First-principles data

1. SrInAs (strontium indium arsenide) in P3m1: WC volume per atom 29.4 Å3/atom
2. Au2InScSe3S in P1: DFT-r2SCAN (remark: doubtful) directionally averaged hole effective mass (harmonic mean) 0.849 m_0
3. ZrRuAg2 intermetallic in I4/mmm: DFT-HSE06 electronic DOS in a window of about ±0.2 eV centered on the Fermi energy 0.316 states/eV per atom, mean Fermi speed 4.777 10⁵ m/s
4. Na2PbI4 in Cmmm, +2.4% biaxial strain in the (001) plane: DFT-r2SCAN static relative permittivity 10.4
5. GaAl3N4 (gallium aluminum nitride) in C2/m, -1.5% isotropic strain within the (001) plane: HSE06+BSE n(589 nm) with excitonic effects 2.384
6. Ag4Br3I in I-42m: DFT-PBEsol formation energy per atom -0.37 eV/atom
7. Co3PtN (cobalt platinum nitride) in Pm-3m: DFT-PBEsol volume per atom 10.5 Å3/atom
8. Ni2Sn intermetallic in Pmmn: HISS electronic DOS in a window of about ±0.2 eV centered on the Fermi energy 0.237 states/eV per atom
9. Rb2SrCd2S4 (rubidium strontium cadmium sulfide) in C2/m: PET-OMAD-S (machine-learned potential) formation energy per atom -1.19 eV/atom
10. Y3TiO (yttrium titanium oxide) in Pm-3m: SevenNet-l3i5 (machine-learned potential) bulk modulus 101 GPa
11. Li2PtO3 in C2/m, +1.5% uniaxial strain along [100]: DFT-HSE06 theoretical bandgap energy 3.73 eV; vs experiment: unstrained Li2PtO3 (C2/m): band gap 2.3 eV (UV-visible reflectance)
12. PbB2SnO6 in R-3, +3% uniaxial strain along [0001]: DFT-HSE06 theoretical lowest direct band-gap energy E_dir 5.636 eV
13. HgCd5S3Se3 in P3m1: WC (remark: without LO-TO splitting) maximum zone-center phonon frequency (no LO-TO splitting) 297 cm⁻¹
14. Ag5Al3 in Cmmm: DFT-r2SCAN formation energy per atom -0.02 eV/atom
15. BaScP (barium scandium phosphide) in P4/nmm: HISS volume per atom 31.9 Å3/atom
16. BaSrCdAs2 (barium strontium cadmium arsenide) in Cmc21: DFT (LDA) CBM effective mass 0.11 m_0
17. MgHgSn2As4 (magnesium mercury tin arsenide) in I-4: DFT (LDA) volume per atom 27.0 Å3/atom
18. Ca2NBr in R3m: PET-OMat-S (machine-learned potential) softest optical mode frequency at q = 0 (negative if unstable) 79.32 cm⁻¹, mean phonon thermal conductivity κph at a temperature of 300 K 4.087 W/(m·K), lattice thermal conductivity perpendicular to the c axis at 300 K 4.940 W/(m·K), lattice thermal conductivity κL along c at 300 K 2.380 W/(m·K), orientation-averaged phonon thermal conductivity at 300 K for isotopically pure material 4.130 W/(m·K)
19. HgF2 in Pnma, +3% uniaxial strain along [100]: PET-OMAD-S+D3(BJ) (machine-learned potential) softest optical mode frequency at q = 0 (negative if unstable) 32.42 cm⁻¹
20. tetragonal germanium monophosphide: PET-OMAD-S (machine-learned potential) bulk modulus 80 GPa
21. ZrIn2Ga intermetallic in I4/mmm: PET-OMat-S (machine-learned potential) softest optical mode frequency at q = 0 (negative if unstable) 79.21 cm⁻¹
22. Ca2Mg4PdPt3 in Amm2: DFT-PBEsol vL (polycrystal) 3.941 km/s, polycrystalline shear wave velocity 1.901 km/s, elastic-constant Debye temperature TD 233.4 K
23. In2Al3P5 (indium aluminum phosphide) in I-4m2, under an applied pressure of 1 GPa: DFT-PBEsol softest optical mode frequency at q = 0 (negative if unstable) 56.08 cm⁻¹
24. FeCoB (iron cobalt boride) in Ima2: SCAN electronic DOS in a window of about ±0.4 eV centered on the Fermi energy 0.514 states/eV per atom, spin polarisation near the Fermi level -53.56 %, maximum atom-resolved spin moment 2.540 μ_B